Q: What does DFT (LDA) give for Ba2AgP in R-3m (on the lattice of Ba2AgAs)?
A: The computed E_gap is 0.62 eV.

Q: What does DFT (r2SCAN) give for ordered In0.2Al0.8P0.2As0.8 in R3m, rhombohedral (+2% isotropic strain within the (0001) plane)?
A: The computed E_gap is 1.35 eV.

Q: What does DFT (r2SCAN) give for LiTlInNbTe4 in I222, orthorhombic (remark: without LO-TO splitting)?
A: The top zone-centre optical mode is 279 1/cm.

Q: What does hybrid DFT (HSE06) give for HfZn in Pm-3m, cubic?
A: The computed E_gap is 0.00 eV.

Q: What does GFN1-xTB (tight binding) give for B3N2P in I-4m2, tetragonal ([100] axis strained uniaxially by +3%)?
A: The computed direct band gap is 3.728 eV.

Task: estimate the DFT (r2SCAN) result for NiAlGe in P4/nmm, tetragonal.
Answer: electron-phonon resistivity at 300 K 15.5 μΩ cm

Q: What does EV93 give for BaY2O4 in Fd-3m, cubic?
A: The average electron effective mass is 0.52 m_e.

Task: estimate the optB88-vdW result for delafossite ScCuO2 in R-3m (+1.5% biaxial strain in the (11-20) plane) (remark: without LO-TO splitting).
Answer: top zone-centre optical mode 651 1/cm

Q: What does rVV10 give for Hf2ZrS4Se2 in P3m1, trigonal?
A: The average electron effective mass is 0.59 m_e.

Q: What does DFT (r2SCAN) give for Ga3AlAs2Bi2 in P3m1 (on the lattice of Ga3AlAs2Sb2)?
A: The mean distance to the closest neighbouring atom is 2.514 Å and the ⟨d⟩ from the Bi site to its 4 NNs is 2.635 Å.

Task: estimate the DFT-PBEsol result for InAu2Sb in R-3m, rhombohedral.
Answer: compression modulus 86 GPa

Q: What does DFT (r2SCAN) give for RhNbO4 in I4_1md, tetragonal?
A: The computed direct band gap is 1.236 eV.

Task: estimate the DFT (r2SCAN) result for Nb3MoRu2 in P4/mmm, tetragonal.
Answer: basal-plane ρ_e-ph at 300 K 64.99 μΩ cm, phonon resistivity ρ_ph parallel to c at T = 300 K 87.78 μΩ cm, electron-phonon interaction constant lambda 1.406 and 300 K electron mean free path 3.492 nm

Task: estimate the SCAN+rVV10 result for SO2 in Aea2.
Answer: volume per atom 16.3 Å³ per atom
Experimentally, SO2 (Aea2) has a volume of 18.45 Å³/atom (143 K, diffraction).

Task: estimate the PET-MAD-S 1.6 (machine-learned potential) result for Sr2GeN2F2 in P-3m1, trigonal.
Answer: compression modulus 63 GPa

Task: estimate the rMS-RPBEl result for PbSi4C2Ge3 in Imm2.
Answer: volume per atom 18.1 Å³ per atom